| Formula | Symmetry | Case | Functional | Remark | Result | experimental value |
|---|---|---|---|---|---|---|
| InGaMgO4 | R3m | - | PBE | - | calculated largest gap near E_F 2.193 eV; calculated energy gap between occupied and unoccupied states 2.193 eV | - |
| HfGeO4 | Cmmm | - | r2SCAN | - | calculated largest gap near E_F 2.159 eV; calculated energy gap between occupied and unoccupied states 2.159 eV | - |
| galena (PbS) | Fm-3m | antimony atom occupying a lead lattice site (SbPb), 1 in 16 | LAK | - | calculated largest gap near E_F 1.122 eV; calculated energy gap between occupied and unoccupied states 0.000 eV | undoped PbS (Fm-3m): band gap = 0.41 eV (direct) |
| ordered In0.25Ga0.75N | Pm | silicon atom occupying a gallium lattice site (SiGa) (site 3 of 3), 8.33% Si | WC | - | calculated largest gap near E_F 1.019 eV; calculated energy gap between occupied and unoccupied states 0.000 eV | In0.25Ga0.75N (alloy, P63mc): band gap = 2.55 eV (film, 105 nm, 295 K, optical transmission) |
| KLiTe | P4/nmm | barium atom occupying a potassium lattice site (BaK), 1 in 8 | PBE | doubtful: the moment doesn't fit the electron count, so bands are partly filled on this k-mesh | calculated largest gap near E_F 2.476 eV; calculated energy gap between occupied and unoccupied states 0.000 eV | - |
| Zr3S2Se4 | R3 | - | r²SCAN+D3(BJ)-ATM | - | calculated largest gap near E_F 0.869 eV; calculated energy gap between occupied and unoccupied states 0.869 eV | - |
| Ga2AlBN4 | Pm | neutral aluminum-on-gallium antisite defect (AlGa) (site 2 of 2), 32-atom cell | PBE0@PBE | - | calculated largest gap near E_F 4.585 eV; calculated energy gap between occupied and unoccupied states 4.585 eV | - |
| Cd5ZnSSe5 | Cm | gold atom occupying a cadmium lattice site (AuCd) (site 1 of 5), 10% Au | HSEsol | - | calculated largest gap near E_F 0.884 eV; calculated energy gap between occupied and unoccupied states 0.000 eV | - |
| Ag2GeS3 | Cm | - | PW91 | - | calculated largest gap near E_F 0.509 eV; calculated energy gap between occupied and unoccupied states 0.509 eV | Ag2GeS3 (Cmc21): band gap = 2.04 eV (powder, UV-vis diffuse reflectance) |
| marcasite-type RuAs2 | Pnnm | iridium atom occupying a ruthenium lattice site (IrRu), 1 in 8 | r2SCAN | doubtful: the moment doesn't fit the electron count, so bands are partly filled on this k-mesh | calculated largest gap near E_F 0.526 eV; calculated energy gap between occupied and unoccupied states 0.000 eV | undoped RuAs2 (Pnnm): band gap = 0.69 eV (powder, temperature-dependent resistivity) |
| Ga5BAs6 | Pmm2 | - | GLLB-SC | - | calculated largest gap near E_F 0.895 eV; calculated energy gap between occupied and unoccupied states 0.895 eV | - |
| Ba2SrTi3O9 | Pm | scandium atom occupying a titanium lattice site (ScTi) (site 1 of 2), 1 in 6 | PBE | - | calculated largest gap near E_F 2.287 eV; calculated energy gap between occupied and unoccupied states 0.000 eV | - |
| Mg5ZnCdSe7 | Imm2 | - | PBEsol | - | calculated largest gap near E_F 0.289 eV; calculated energy gap between occupied and unoccupied states 0.289 eV | - |
| ordered SnS1.5Se0.5 | P3m1 | - | r2SCAN | - | calculated largest gap near E_F 0.892 eV; calculated energy gap between occupied and unoccupied states 0.892 eV | - |
| Zn2InGa3O8 | R-3m | neutral Li interstitial, 28-atom cell | PBE | - | calculated largest gap near E_F 1.700 eV; calculated energy gap between occupied and unoccupied states 0.000 eV | - |
| GaAl2As3 | P3m1 | neutral vacant arsenic site (VAs) (next to 3 Al and 1 Ga), 24-atom cell | B3LYP | doubtful | calculated largest gap near E_F 0.583 eV; total spin moment m_s of the cell 0.500 μB; maximum spin magnetic moment on a single atom 0.037 μB | - |
| BiSbSeTe2 | - | neutral antimony-on-bismuth antisite defect (SbBi) in a sheet, 35-atom cell | WC | - | calculated largest gap near E_F 0.619 eV; calculated energy gap between occupied and unoccupied states 0.619 eV | - |
| BaHfS3 | Pm-3m | - | PW91 | - | calculated largest gap near E_F 0.719 eV; calculated energy gap between occupied and unoccupied states 0.719 eV | - |
| B1 PbTe | - | selenium atom occupying a tellurium lattice site (SeTe), 1 in 16 | PBE | - | calculated largest gap near E_F 0.537 eV; calculated energy gap between occupied and unoccupied states 0.537 eV | undoped PbTe (rock salt, Fm-3m): band gap = 0.19 eV (4 K, earlier experiment) |
| M-type LuTaO4 | C2/c | W substituting for Ta, 1 in 4 | HSE06@PBE | - | calculated largest gap near E_F 3.411 eV; calculated energy gap between occupied and unoccupied states 1.600 eV; total spin moment m_s of the cell 1 μB; maximum spin magnetic moment on a single atom 0.669 μB | - |
| NaNO2 | Imm2 | carbon atom occupying a nitrogen lattice site (CN), 25% C | r2SCAN | doubtful | calculated largest gap near E_F 1.456 eV | undoped NaNO2 (Imm2): optical gap = 3.14 eV (single crystal, 298 K, approximate, optical absorption edge) |
| cubic WO3 | - | tantalum atom occupying a tungsten lattice site (TaW), 11.1% Ta | r2SCAN | - | calculated largest gap near E_F 1.214 eV; calculated energy gap between occupied and unoccupied states 0.000 eV | WO3 (P21/c): band gap = 2.8 eV (n-type) |
| YSc2AlN4 | P2/m | zirconium atom occupying an yttrium lattice site (ZrY), 1 in 4 | r²SCAN+rVV10 | - | calculated largest gap near E_F 0.584 eV; calculated energy gap between occupied and unoccupied states 0.000 eV | - |
| Ga3PAs2 | P3m1 | - | PBEsol+D3(BJ) | - | calculated largest gap near E_F 0.743 eV; calculated energy gap between occupied and unoccupied states 0.743 eV | - |